- MnPt (R-3m, rhombohedral): GGA-PBEsol (remark: not the ground state; doubtful; without LO-TO splitting) top zone-centre optical mode 311 cm⁻¹
- RbTaSI4 (C2): PET-OMat-S+D3(BJ) (machine-learned potential) (remark: without LO-TO splitting) top zone-centre optical mode 452 cm⁻¹
- In4AuCuSc6 (I4/mmm, tetragonal), (001)-plane biaxial strain: +3%, cell clamped out of plane: r²SCAN (remark: without LO-TO splitting) top zone-centre optical mode 220 cm⁻¹
- PtV2Si2 (Immm, orthorhombic): GGA-PBEsol (remark: without LO-TO splitting) top zone-centre optical mode 542 cm⁻¹
- LuBa2PO6 (Fm-3m, cubic): r²SCAN (remark: without LO-TO splitting) top zone-centre optical mode 755 cm⁻¹
- Ru2ZrHfSb2 (P-4m2, tetragonal), +2.4% uniaxial deformation along [110], cell otherwise fixed: GGA-PBEsol (remark: without LO-TO splitting) top zone-centre optical mode 199 cm⁻¹
- TlNa2PS4 (I-42m, tetragonal): SG4 (remark: without LO-TO splitting) top zone-centre optical mode 528 cm⁻¹
- Na2AuPO4 (I-42m): MACE-MPA-0 (machine-learned potential) (remark: without LO-TO splitting) top zone-centre optical mode 910 cm⁻¹
- Zn4OTe3 (P-43m), +3% biaxial strain in the (001) plane: GGA-PBEsol (remark: without LO-TO splitting) top zone-centre optical mode 325 cm⁻¹
- GaCd2PN4 (Pmn21, orthorhombic), at the lattice parameters of Cd2InPN4: GGA-PBEsol (remark: without LO-TO splitting) top zone-centre optical mode 833 cm⁻¹
- TiHfGe2 (P2/m, monoclinic): PET-OMat-S (machine-learned potential) (remark: without LO-TO splitting) top zone-centre optical mode 275 cm⁻¹
- rock-salt quicklime (Fm-3m, cubic), at 8 GPa: GGA-PBEsol (remark: without LO-TO splitting) top zone-centre optical mode 320 cm⁻¹; vs expt.: CaO (Fm-3m) at ambient pressure: highest zone-centre phonon = 295 cm⁻¹ (infrared dielectric response)